Calculations on cubic FeGe with B3LYP yield a calculated band gap of 0.0 eV. As measured, FeGe (P213) has a band gap of 0 eV (a metal, no gap).
With vdW-DF3-opt2, we obtain for antifluorite Mg₂Pb a calculated band gap of 0.0 eV.
With HSE06, we obtain for rutile-type CrO₂ (on the r2SCAN+U structure) a calculated band gap of 0.0 eV.
With r2SCANh, we obtain for pyrite-type PtSb₂ a calculated band gap of 0.3 eV. Experimentally, PtSb2 (Pa-3) has a band gap of 0.11 eV (single crystal, thermal gap, from intrinsic region 120-300 K, resistivity vs temperature).
Calculations on Pb2NbO2(SeO3)2Cl [P21] with HSE06, corrected for spin-orbit coupling yield a calculated band gap of 3.6 eV. Experiment gives Pb2NbO2(SeO3)2Cl (monoclinic) a band gap of 3.67 eV.
With MS2, we obtain for CePO4 [P21/c] a calculated band gap of 1.0 eV.
Calculations on B1 RbF with B3LYP yield a calculated band gap of 7.7 eV. As measured, RbF (Fm-3m) has a band gap of 10.3 eV.
With HLE17, we obtain for scheelite LiYF₄ (on the r2SCAN structure) a calculated band gap of 9.0 eV. Measurements on it find a band gap of 10.48 eV.
With B3LYP, we obtain for orthorhombic Pb₃(B₃O₇)(NO₃) [Pnma] a calculated band gap of 4.9 eV.
With HSE06, we obtain for hexagonal CrSi₂ a calculated band gap of 1.4 eV. In the lab, it shows a band gap of 0.35 eV (C40, single crystal).
With r2SCANh, we obtain for Bi3O4Cl [C2/c] a calculated band gap of 3.7 eV. As measured, it has a band gap of 3.16 eV (powder, optical absorption edge).
Calculations on orthorhombic PbBiO₂Cl [Cmcm] with HSEsol yield a calculated band gap of 3.0 eV. In experiments on it, the optical gap is 2.45 eV (at an unstated temperature, by diffuse reflectance, on a powder).
Calculations on monoclinic NiPS₃ [C2/m] (on the r2SCAN+rVV10 structure) with PBEsol with ACBN0's U's yield a calculated band gap of 1.4 eV. In experiments on it, the band gap is 1.8 eV (monoclinic layered, single crystal, spectroscopic ellipsometry).
With QSGW, we obtain for monoclinic Na₂ZnGe₂S₆ [Cc] (on the r2SCAN structure) a calculated band gap of 4.8 eV. Experimentally, it has a band gap of 3.25 eV.
With PBEsol-1/2, we obtain for argyrodite-type Ag₇AsS₆ (on the r2SCAN structure) a calculated band gap of 1.3 eV.
With SCAN, we obtain for orthorhombic BiPS₄ [Ibca] a calculated band gap of 1.8 eV.
Calculations on trigonal SrBi₂O₆ [P3̄1m] with HSE06+D3 yield a calculated band gap of 3.0 eV. When SrBi2O6 (P-31m) is measured, the band gap is 1.93 eV (PbSb2O6 type).
With HSE06+D3, we obtain for cubic Ba₂ZnWO₆ [Fm3̄m] a calculated band gap of 4.6 eV.
With r2SCAN, corrected for spin-orbit coupling, we obtain for tetragonal ThOS [P4/nmm] a calculated band gap of 1.4 eV. In experiments on it, the band gap is 2.22 eV (single crystal, single-crystal optical absorption).
With B3LYP, we obtain for rock-salt LaP [Fm3̄m] (on the r2SCAN structure) a calculated band gap of 0.7 eV.
Calculations on otavite (CdCO₃) with r2SCANh yield a calculated band gap of 4.5 eV.
With B3LYP, we obtain for orthorhombic PrScO₃ (on the r2SCAN structure) (remark: 4f levels left out) a calculated band gap of 6.4 eV. In experiments on it, the band gap is 4.74 eV.
Calculations on NaH3Se2O6 [P21/c] with HSEsol yield a calculated band gap of 5.9 eV. Measurements on NaH3Se2O6 (P21/c) find an optical gap of 4.95 eV (α, single crystal, 293 K, optical absorption edge).
Calculations on monoclinic Cs₂ZnGe₃S₈ [P2₁/c] with LDA yield a calculated band gap of 1.8 eV. Experiment gives Cs2ZnGe3S8 (phase not stated) a band gap of 3.32 eV.
Calculations on rhombohedral SbI₃ [R3̄] (on the r2SCAN+rVV10 structure) with LC-ωPBE yield a calculated band gap of 6.6 eV. In experiments on it, the band gap is 2.3 eV.
Calculations on β-Ge3N4 [P63/m] with PBE yield a calculated band gap of 1.8 eV.
With G₀W₀@HSE06, we obtain for rhombohedral CsYTe₃O₈ [R3̄] (on the r2SCAN structure) a calculated band gap of 5.7 eV.
Calculations on rhombohedral K₃B₆O₁₀Cl [R3m] (on the r2SCAN structure) with evGW0 yield a calculated band gap of 9.3 eV.
Calculations on tetragonal BaCuSF [P4/nmm] (on the r2SCAN structure) with DD-r2SCANH with spin-orbit coupling yield a calculated band gap of 3.3 eV. As measured, it has a band gap of 3.2 eV (optical measurement).
With r2SCAN0, we obtain for pyrite-type RuSe₂ (on the r2SCAN structure) a calculated band gap of 2.1 eV. In experiments on RuSe2 (Pa-3), the band gap is 0.9 eV.
Calculations on monoclinic BaGa₂Ge₂O₈ [P2₁/c] with RPBE yield a calculated band gap of 3.3 eV.
With HSE06, we obtain for alpha-CuInSe₂ a calculated band gap of 0.8 eV. As measured, it has a band gap of 1.02 eV (chalcopyrite, approximate).